Calculations on KLiO [Cmce] with r²SCAN yield a heat of formation of -1.57 eV/atom.

With r2SCAN+D4, we obtain for matlockite-type BiOI a net magnetization of 0.00 μ_B/atom.

With GGA-PBEsol, we obtain for a neutral vacant O site (VO) in NaSrBi2O6 [Pmc21] (O-rich) a formation energy of 1.01 eV.

With GGA-PBE, we obtain for the (10-12) surface of ScS2 [P-3m1] a γ_surf of 0.09 J/m².

Calculations on CoGa3 [Cmcm] with r²SCAN yield a crystallographic density Dx of 7.82 g/cc, an energy above the lowest-energy combination of other phases of 78 meV/atom, a cohesion energy of 3.42 eV/atom and a DOS(EF) of 0.24 per eV per atom.

With r2SCAN+rVV10, we obtain for Pb2Bi2O2S3 [C2/m] a net magnetization of 0.00 μ_B/atom.

With DD-RSH-CAM, with the vacuum from r2SCAN+rVV10, we obtain for the (001) face of Li4TiS4 [I222] (against: water) a DD-RSH-CAM ionization potential of 8.51 eV and an electron affinity χ calculated with DD-RSH-CAM of 5.37 eV.

Calculations on gamma-Ni31Si12 with r²SCAN yield a crystallographic density Dx of 7.82 g/cc, an energy above the lowest-energy combination of other phases of 2 meV/atom, a cohesion energy of 5.12 eV/atom and a DOS(EF) of 0.57 per eV per atom. When Ni31Si12 (P321) is measured, the density is 7.58 g/cm³ (γ, Ni31Si12 type).

With HSE with exact exchange tuned to Koopmans' condition for each design, we obtain for a hole in MgO at strains of +1.3% and +1.3% a hopping barrier of 0.101 eV and an energy remaining after the hole is removed of 0.000 eV.

Calculations on Ru2Os2B3 [R3m] with r²SCAN yield a heat of formation of -0.23 eV/atom.

With VASP (PBEsol with hybrid band edges), we obtain for Si with 27% Ge, doped with 10^20.2 cm⁻³ Al, grown at 600 °C with 10^−1 bar of hydrogen, annealed at 300 °C a log10 p (cm^-3) of 20.02 and a dopant supersaturation of 0.576 eV.

Calculations on Al Σ5(210) with Co and Ni with VASP (PBEsol) yield an interfacial energy of the grain boundary of -0.284 J/m², a grain-boundary segregation energy E_seg of -0.998 eV per solute and a grain boundary excess length of 0.658 Å.

Calculations on ThAuAs [Pnma] with r2SCAN+rVV10 yield a heat of formation of -0.86 eV/atom.

With r²SCAN, we obtain for LaY2Pd [Pnma] a crystallographic density Dx of 5.87 g/cc, an energy above the lowest-energy combination of other phases of 12 meV/atom, a cohesion energy of 4.53 eV/atom and a DOS(EF) of 0.72 per eV per atom.

Calculations on Ra3Ga2O5Br2 [I4/mmm] with HSE yield a calculated band gap of 2.19 eV.

With r²SCAN, we obtain for the (001) face of Pd5CdSe [P4/mmm] a DFT-r2SCAN reaction barrier for H2 dissociation starting from the free molecule and clean surface of 0.01 eV, a transition-state (TS) energy for H2 splitting at the r2SCAN level of 0.01 eV and an E_ads(dissociated H2, adjacent fragments, r2SCAN) of -0.62 eV.

Calculations on the (100) face of BaAl4 [I4/mmm] with GGA-PBE yield an E_vac − EF of 3.42 eV.

With r²SCAN, we obtain for the (10-10) surface of Ba4IrPt3 [P-3m1] an E_vac − EF of 1.71 eV.

Calculations on Rb2ZrF6 [P-3m1] with r²SCAN yield an average volume per atom of 17.2 Å^3/atom. In the lab, Rb2ZrF6 (P-3m1) shows a volume of 17.60 Å³/atom (diffraction).

Calculations on SrSi [Pnma] with r²SCAN yield an average volume per atom of 27.6 Å^3/atom. In the lab, SrSi (Cmcm) shows a volume of 27.64 Å³/atom (diffraction).

With r²SCAN, we obtain for the (001) face of BaIr2P2 [I4/mmm] a γ_surf of 0.67 J/m².

With r²SCAN, we obtain for LuCu2InO4 [P-3m1] a heat of formation of -1.95 eV/atom.

Calculations on the (0001) face of La2LuScO6 [R3] with r²SCAN yield a γ_surf of 1.02 J/m².

With GGA-PBEsol, we obtain for ⅓ CH3 + ⅓ CN + ⅓ H on the C face of 3C-SiC(111) at +0.8% strain (remark: counted from the hydrogen-terminated face) a surface stress change of -0.349 N/m.

Calculations on Os3Pt/Os(0001) (T = 400 °C, p = 100 Pa) with VASP (RPBE) (remark: counted from water less hydrogen) yield an energy of O(ads) of -0.07 eV.

With r2SCAN, against HSE06's band edges, we obtain for a H interstitial (H(i)) in Li3AgTe2 [Ia-3] a depth of the deepest CTL from the closest band edge of 1.09 eV, a donor depth below Ec of 1.55 eV and an acceptor level position above Ev of 1.09 eV.

With r²SCAN, we obtain for Tl2Ca3O6 [C2] a crystallographic density Dx of 6.32 g/cc, an energy above the lowest-energy combination of other phases of 46 meV/atom and a cohesion energy of 4.58 eV/atom.

With GGA-PBEsol, we obtain for Pb5Sn4Te10 [C2/m] a calculated band gap of 0.00 eV.

Calculations on stannite Cu2ZnSiTe4 [I-42m] with HSE yield a calculated band gap of 1.04 eV. Measurements on Cu2ZnSiTe4 (I-42m) find a band gap of 1.47 eV (tetragonal).

Calculations on the (001) face of SrTa4W3As2 [P4/mmm] with r²SCAN yield a γ_surf of 0.43 J/m².

Calculations on the (001) face of Sr2Pt2Zn [Immm] with GGA-PBE yield an E_vac − EF of 2.22 eV.

With r2SCAN+D4, we obtain for LaBi2O4Cl [P4/mmm] a net magnetization of 0.00 μ_B/atom.